Mo2SeTe3 [Cm], sheet, 3 layers / DFT-LDA (remark: doubtful) / ionization energy 5.37 eV
SnB2TiO6 [#148], vanadium at the Ti position, site fraction 1/4 / DFT (PBEsol) / total spin moment ms of the cell 1 μB / maximum spin magnetic moment on a single atom 0.858 μB
tantalum molybdenum nitride (TaMoN) [#129], (110) slab, 8.7 Å thin film / DFT (PBEsol) / electron work function 3.87 eV
rubidium sodium hydride (RbNa2H3) [#71], neutral interstitial H, supercell of 30 atoms / vdW-DF-cx / calculated largest Eg near the Fermi energy 2.024 eV / calculated highest occupied to lowest unoccupied eigenvalue gap 0.761 eV
Zr6MnInBi intermetallic [#174] / PET-OMat-S (machine-learned potential) / Voigt–Reuss–Hill shear modulus 41.43 GPa / VRH-averaged elastic modulus E 108.1 GPa / highest Gamma-point phonon wavenumber of the calculated cell 201.6 cm⁻¹ / Zr6MnIn2–Zr6MnBi2 mixing energy (P-62m endmembers as reference) 0.558 meV atom⁻¹ / Poisson's ratio (Voigt–Reuss–Hill average) 0.304 / vL (polycrystal) 4.362 km s⁻¹
strontium zinc oxide(010) surface [#62], 5.0 Å thin film / HSE12 / calculated electronic band gap 2.93 eV; vs measured: SrZnO2 (Pnma): band gap = 3.95 eV (nanostructure, optical absorption edge)
Bi4Sb2Se4Te5 [#8] / rVV10 (remark: doubtful: the gap is so narrow that the bands may be crossed or inverted) / calculated minimum vertical band gap 0.176 eV
ZrAu2Ga intermetallic [#225], (110) slab, 7.0 Å thin film / HISS / electron work function 4.45 eV
GaBiTeO6(11-20) surface [#149], 10.4 Å thin film / DFT (PBEsol) / ionization energy 7.12 eV
Au9AgIn2 intermetallic [#123], Ni at the Au position (site 2 of 4), site fraction 1/18 / PET-OMat-S (machine-learned potential) / substitution energy E_sub 0.16 eV
In6Sn7 intermetallic [#166], (10-11) slab, 10.9 Å thin film / r2SCAN meta-GGA (remark: doubtful: it includes the strain energy of another functional's geometry) / surface energy σ 0.25 J/m^2
V3PO7, (11-20) film, ≈8-Å-thick layer with the outermost V substituted by Mn, indices in the ordered crystal's lattice basis / DFT (PBEsol) / average nearest-neighbour interatomic distance 1.706 Å / separation of the outermost nuclei along the surface normal 6.829 Å / separation between a replacement atom and the closest atom in the rest of the thin film 1.990 Å
Ac2NOCl [#156], neutral vacant N site, 30-atom supercell, referenced to the pure elements / GAM (remark: doubtful: it includes the strain energy of another functional's geometry) / E_f 2.75 eV
ordered Zr0.75Ti0.25S2, neutral vacant S site (next to 1 Ti and 2 Zr) in a sheet, supercell of 36 atoms / HISS (remark: doubtful: a hybrid seldom loses a moment, so this one has probably kept a false state from its start) / calculated largest Eg near the Fermi energy 2.191 eV / calculated highest occupied to lowest unoccupied eigenvalue gap 2.191 eV / total spin moment ms of the cell 0.000 μB / maximum spin magnetic moment on a single atom 0.818 μB
HfZr2CN2 [I4/mmm], (110) surface, 6.9 Å film / MS-B86bl / electron work function 2.33 eV
SnPbSSe [#166] / DFT (PBEsol) / C44 50.71 GPa / Poisson's ratio (Voigt–Reuss–Hill average) 0.263 / vL (polycrystal) 3.784 km s⁻¹ / transverse wave speed cT in a polycrystalline solid 2.146 km s⁻¹ / Debye temperature from elastic constants 239.9 K
Co4Pd3 intermetallic [#71] / PET-OMat-S (machine-learned potential) / bulk modulus B 168 GPa
MnAl3 intermetallic, (100) film, ≈9 Å thick, Al → Zn substitution at the outermost Al sites / DFT (PBEsol) / electron work function 4.06 eV
ordered SrTa0.5Nb0.5O3 [#123], neutral vacant O site (next to 1 Nb and 1 Ta), supercell of 30 atoms / r2SCAN meta-GGA / density of states N(E) averaged over approximately EF ± 0.4 eV 0.247 states/eV per atom
Tl2Pd3Se4 [Fmmm] / HSE06 hybrid DFT / calculated minimum vertical band gap 1.047 eV
Y6AsN2S2 [C2/m], Ti substituting for Y (site 1 of 2), 1 in 24 / DFT (PBEsol) / density of states N(E) averaged over approximately EF ± 0.4 eV 0.396 states/eV per atom
MgIn2 intermetallic [#8], (010) slab, 6.7 Å thin film / HSE06 hybrid DFT / electron work function 3.89 eV
titanium ruthenium arsenide (Ti5Ru6As), (001) film, ≈13-Å-thick layer with the outermost Ti substituted by V, indices in the ordered crystal's lattice basis / PBEsol+DMFT / largest screened d-shell local moment in the paramagnetic phase 0.914 μB / instantaneous d-shell moment (maximum over sites) 2.099 μB / quasiparticle mass enhancement 1/Z 1.550
KBa2O6I [R-3], Cs substituting for K, 1 in 4 / DSH / calculated largest Eg near the Fermi energy 6.613 eV / calculated highest occupied to lowest unoccupied eigenvalue gap 6.613 eV
Rb3Cd2Cl7 [I4/mmm], (100) surface, 7.8 Å film / HISS+SOC / calculated minimum vertical band gap 5.163 eV
MgLa2IrO6 [P21/c], (010) surface, 5.6 Å film / HSE06 hybrid DFT / net magnetization 0.10 μB/atom
hafnium vanadium nitride (Hf3VN4) [#166], Nb at the Hf position (site 1 of 3), Nb doping level: 5.56% / r2SCAN+D3(BJ) / density of states N(E) averaged over approximately EF ± 0.4 eV 0.398 states/eV per atom
FeIr3Ga2 intermetallic [#123], (101) slab, 11.4 Å thin film / DFT (PBEsol) / surface energy σ 2.42 J/m^2
ZnYPS [#166], sheet, 1-layer slab / rVV10 / average electron effective mass 0.11 mₑ
Mg5Y intermetallic [#155], neutral C at an interstitial site, Mg-rich case, periodic cell with 24 atoms / DFT (PBEsol) / E_f 0.64 eV
yttrium ruthenium antimonide (Y6RuSb2) [#189] / HSE06 hybrid DFT / calculated electronic band gap 0.00 eV
ordered Ta0.5Nb0.5Cl3Br [#5] / HSE06+D3 / average volume per atom 27.1 Å^3/atom